At the optB88-vdW level, a free-standing 2D crystal of 2H-molybdenum ditelluride in P6_3/mmc (thickness 1 layer) shows an ionization potential of 5.10 eV. Experimentally, MoTe2 (P63/mmc) has an ionisation energy of 4.9 eV ((0001) face, photoemission). At the PBE0@PBE level, a free-standing 2D crystal of BN (boron nitride) in Fmm2 (N = 2 layers) shows an ionization potential of 6.94 eV. At the PBEsol level, the chalcopyrite silver gallium sulfide(110) surface in I-42d (4.0 Å thick layer) shows an ionization potential of 6.29 eV. According to vdW-DF2, the BC8 tin(110) surface (hydrogen-terminated film, 5.6 Å thick) has an ionization potential of 5.00 eV. According to RPBE, the wolframite-type scandium tantalate(001) surface (5.1 Å thick layer) has an ionization potential of 6.54 eV. According to HSE06@PBE, a free-standing 2D crystal of HfSSe in C2/m (N = 2 layers) has an ionization potential of 6.15 eV. According to PBE, the ferroelectric lithium tantalate(11-20) surface in R3c (10.4 Å thick layer) has an ionization potential of 6.65 eV. At the PBE level, the ordered Hf0.5Ti0.5Se2(010) surface in P2_1/m (7.7 Å thick layer) shows an ionization potential of 5.95 eV. According to PBE, a sheet of WMoSe4 has an ionization potential of 5.19 eV. At the HSE06@PBE level, the (001) surface of BaMoS4 in I41/a (16.2 Å film) shows an ionization potential of 6.33 eV. At the PBEsol level, the (11-20) surface of GeSi5 in P3m1 (3.9 Å film, hydrogen-capped) shows an ionization potential of 5.04 eV. According to HSE06@PBE, the chalcopyrite magnesium silicon arsenide(110) surface (8.4 Å thick layer) has an ionization potential of 5.59 eV. According to PBEsol, the SrIn2SbP(11-20) surface in P6_3mc (8.8 Å thick layer) has an ionization potential of 3.69 eV. At the HSE06@PBE level, the (010) surface of SnSiO4 in Cmmm (12.9 Å film) shows an ionization potential of 8.59 eV. At the PBE level, the SnGeSb2Te5(010) surface in Cm (12.2 Å thick layer) shows an ionization potential of 4.39 eV. According to r²SCAN+D3(BJ), a free-standing 2D crystal of ordered Hf0.5Zr0.25Ti0.25NBr in Fmm2 (N = 2 layers) (remark: doubtful) has an ionization potential of 6.67 eV. According to PBEsol, the ordered GaSe0.5S0.5(110) surface in Pmn2_1 (10.4 Å thick layer) has an ionization potential of 5.69 eV. At the PBEsol level, the (11-20) surface of CdMgTe2 in P3m1 (9.1 Å film) shows an ionization potential of 5.67 eV. According to HSE06@PBE, the (10-10) surface of InAlS3 in R-3 (3.7 Å film) has an ionization potential of 7.12 eV. According to revPBE, the cubic magnesium stannide(111) surface (3.9 Å thick layer) has an ionization potential of 3.70 eV. At the PBEsol level, a (110)-oriented slab of SnO2 (tin dioxide) (slab thickness of about 7 Å) shows an ionization potential of 6.81 eV. According to PBE, the (100) surface of NaAg4Br5 in C2/m (12.0 Å film) has an ionization potential of 6.08 eV. According to PBE+D3, a free-standing 2D crystal of BiSb3Te6 in Pm (N = 2 layers) has an ionization potential of 4.71 eV. According to LDA, a free-standing 2D crystal of 3R-molybdenum disulfide (thickness 1 layer) has an ionization potential of 6.19 eV. In experiments on MoS2 (2H monolayer, P63/mmc), the ionisation energy is 6.02 eV (monolayer, UPS). According to HSE06@PBE, a (110)-oriented slab of AlSb (aluminum antimonide) (slab thickness of about 9 Å) has an ionization potential of 5.15 eV. According to r2SCAN, the (100) surface of LiInO2 in I41/amd (4.3 Å film) has an ionization potential of 5.65 eV. At the r2SCAN level, the (11-20) surface of CuPt-ordered Ga2AsSb in R3m (4.2 Å film) shows an ionization potential of 5.26 eV. At the r2SCAN level, the Ga3AlN3P(010) surface in Cm (5.0 Å thick layer) shows an ionization potential of 5.53 eV. At the HSE06@PBE level, the (010) surface of Li4Cl3Br in C2/m (9.1 Å film) shows an ionization potential of 7.31 eV. According to LDA, the ordered In0.5Al0.5P0.5As0.5(11-20) surface in R3m (4.1 Å thick layer) has an ionization potential of 5.69 eV. According to HSEsol, the rock-salt lead selenide(110) surface (4.3 Å thick layer) has an ionization potential of 5.26 eV. At the r2SCAN level, the ordered In0.8Al0.2As0.4Sb0.6(11-20) surface in R3m (6.8 Å thick layer) shows an ionization potential of 5.00 eV.